L10 MnIr (P4/mmm) / r2SCAN / site magnetic moment (max.) 3.42 Bohr magnetons / μ$_{0M}$ 0.00 T / magnitude of the spin polarisation P at the Fermi energy 0.00 % / energy change from FM to the most stable non-FM ordering -184 meV per magnetic atom
Ta6Fe16Ge7 (Fm-3m), (100) surface / r2SCAN / surface energy σ 2.08 J/m^2
Ga$_{6}$Mn$_{5}$ (C2/m) / PBEsol+DMFT at 600 K with a fixed double counting / minimum of the magnetic-ion character at the VBM and at the CBM (DMFT, 0 if gapless or if the gap is set by a wide band) 0.00 %
tetragonal pentatantalum trisilicide / PBEsol / bulk modulus K 230 GPa
C15 V$_{2}$Ta (Fd$\bar{3}$m) / r2SCAN / formation energy from the elements -0.12 eV/atom
ilmenite-type MgGeO3 (R-3) / r2SCAN / formation energy from the elements -2.34 eV/atom [observed: MgGeO3 (phase not stated): formation enthalpy -1208.3 kJ/mol (298 K)]
RuHfSr$_{2}$O$_{6}$ (P2$_{1}$/c) / r2SCAN (remark: the magnetic order is undecided) / site magnetic moment (max.) 1.13 Bohr magnetons / μ$_{0M}$ 0.18 T / magnitude of the spin polarisation P at the Fermi energy 100 % / energy change from FM to the most stable non-FM ordering 4 meV per magnetic atom
LiNi2H3P4O14 (Cc) / r2SCAN+U / formation energy from the elements -2.08 eV/atom
PtCoTi (Cmcm), (111) surface / r2SCAN / surface energy σ 2.13 J/m^2
Fe$_{19}$Si$_{12}$O$_{48}$ (P$\bar{1}$) / r2SCAN+U+rVV10 / magnetic moment 0.03 μB per atom
Al$_{4}$SiC$_{4}$ (Pnma) / r2SCAN / bulk modulus K 181 GPa [observed: Al4SiC4 (P63mc): bulk modulus 182 GPa (powder, 295 K, energy-dispersive synchrotron X-ray diffraction to 6 GPa)]
AuRh$_{2}$Y$_{2}$ (Cmmm), compare: elements / LDA / calculated E$_{g}$ (LDA) 0.00 eV
ZrMnFe (Amm2) / r2SCAN / bulk modulus K 107 GPa
Ta$_{2}$ZrC$_{3}$ (P$\bar{3}$m1), double counting: fixed, bands: r2scan, kelvin: 600 / r2SCAN+DMFT at 600 K with a fixed double counting, paramagnetic / paramagnetic DMFT band gap 0.0 eV / correlation-induced mass enhancement calculated with DMFT 1.03 / largest long-lived local moment of the paramagnet along a single axis from dynamical mean-field theory 0.00 Bohr magnetons / largest instantaneous local magnetic moment along one axis from DMFT 1.60 Bohr magnetons
silica (C2/m) / r2SCAN / formation energy from the elements -3.00 eV/atom [observed: SiO2 (alpha quartz, P3121): formation enthalpy -910.94 kJ/mol]
BiTlP$_{2}$S$_{6}$ (P2$_{1}$) / r2SCAN+rVV10 / formation energy from the elements -0.44 eV/atom